A15 AuV3, (110) biaxial strain, ε = +0.8% by GGA-PBEsol => mean atomic volume 14.0 A^3/atom; vs observed: unstrained AuV3 (Pm-3m): volume = 15.57 Å³/atom (diffraction)
SnCuZr (space group P-6m2) by GGA-PBEsol => mean atomic volume 18.4 A^3/atom
AlKC2O6 (space group R-3) by GGA-PBEsol => mean atomic volume 11.4 A^3/atom
PbSnSeTe (space group P4/nmm) by r²SCAN+rVV10 => mean atomic volume 30.3 A^3/atom
Pd9Fe2Hf (space group P-3m1) by r²SCAN (remark: not the ground state) => mean atomic volume 14.9 A^3/atom
CdSnSb2 (space group I-42d), -2.4% biaxial strain in the (100) plane by GGA-PBEsol => mean atomic volume 33.5 A^3/atom
Sc2Lu2S4Br3Cl (space group Fmm2) by HSE06+D3 => mean atomic volume 27.2 A^3/atom
Zn4OTe2S (space group P-42m) by r²SCAN => mean atomic volume 21.3 A^3/atom
VB2 (space group R-3m) by HSE => mean atomic volume 8.1 A^3/atom; vs observed: VB2 (P6/mmm): volume = 7.93 Å³/atom (295 K, diffraction)
CaGe2O5 (space group P-1), (100) biaxial strain, ε = +2% by GGA-PBEsol => mean atomic volume 11.7 A^3/atom; vs observed: unstrained CaGe2O5 (P-1): volume = 11.35 Å³/atom (diffraction)
AuFrS (space group Cmcm) by PET-MAD-S 1.6 (machine-learned potential) (remark: doubtful: it relaxed to a cell whose proportions differ from the given one's by over 8%) => mean atomic volume 35.8 A^3/atom
Au2ZnSnSeTe3 (space group Cm) by PET-OMAD-S (machine-learned potential) => mean atomic volume 29.6 A^3/atom
rhombohedral BiBaO3, (11-20) biaxial strain, ε = +2.25% by GGA-PBEsol => mean atomic volume 16.6 A^3/atom; vs observed: unstrained BiBaO3 (R-3): volume = 16.58 Å³/atom (diffraction)
NaNbO3 (space group P4mm) by r²SCAN => mean atomic volume 12.5 A^3/atom; vs observed: NaNbO3 (Pbcm): volume = 11.88 Å³/atom (diffraction)
Ni2SiO4 (space group Fd-3m), (110) biaxial strain, ε = -0.8% by Hartree-Fock => mean atomic volume 9.4 A^3/atom; vs observed: unstrained Ni2SiO4 (Fd-3m): volume = 9.30 Å³/atom (293 K, diffraction)
Cu4ScIn (space group F-43m) by HSE => mean atomic volume 14.8 A^3/atom
Zn2Sn2S2TeSe (space group Pm) by rVV10 => mean atomic volume 27.0 A^3/atom
Zn3MgS2Te2 (space group C2), +1.6% [100] uniaxial strain by HISS => mean atomic volume 24.7 A^3/atom
PdPtSi (space group F-43m) by SCAN => mean atomic volume 14.9 A^3/atom
CdZnFr2I6 (space group P-3m1) by r²SCAN+SOC => mean atomic volume 42.9 A^3/atom
Li4S3OH4 (space group Pm) by GGA-PBEsol => mean atomic volume 13.1 A^3/atom
hexagonal SnFe3, (0001) biaxial strain, ε = +1.2% by MACE-MPA-0 (machine-learned potential) => mean atomic volume 14.4 A^3/atom; vs observed: unstrained SnFe3 (P63/mmc): volume = 13.98 Å³/atom (diffraction)
Au3Zr2Cd (space group P4/mmm) by HSE => mean atomic volume 19.4 A^3/atom
ZnHg2CdTe3S (space group Pm) by HSE => mean atomic volume 31.2 A^3/atom